* Lu11Y12ZrO48(1-11) slab in P1: DFT (r2SCAN) surface formation energy 1.13 J m-2
* Sn16Cu47Li in Cm: DFT (r2SCAN) ΔE_f 0.02 eV per atom
* clinoenstatite-type magnesium metagermanate: DD-RSH-CAM with spin-orbit coupling theoretical DD-RSH-CAM E_g(min. direct) − E_g(fundamental) 0.13 eV
* Mo5La36TeO72 in P-1: DFT (r2SCAN) mean atomic volume 16.0 A^3/atom
* CuPd2Ta in Pmmn: DFT (r2SCAN) ΔE_f -0.32 eV per atom
* SnCdTl2Te4 in I-42m: derived from a search for surface states (r2SCAN) (remark: may differ on a face or cut of like energy; a narrow gap among heavy atoms, without spin-orbit coupling) surface-to-bulk band gap ratio (semilocal DFT) 100 %
* Hf4YN in C2/c: DFT (r2SCAN) ΔE_f -0.61 eV per atom
* GaTa4B in Cmcm: DFT (r2SCAN) bulk elastic modulus 217 GPa
* GdMg2Ru in Cmcm: DFT (r2SCAN) bulk elastic modulus 66 GPa
* CoTi2O5 in Cmcm: r2SCAN+rVV10 mean atomic volume 11.3 A^3/atom
* zinc-blende GaP in F-43m: G0W0 from r2SCAN theoretical E_g^G₀W₀ 2.40 eV; vs measured: band gap 2.35 eV (an indirect gap, at 1.3 K)
* CrNi2Te3 in P3m1: r2SCAN+rVV10 (remark: the magnetic order is undecided) magnetization M 0.00 μB per atom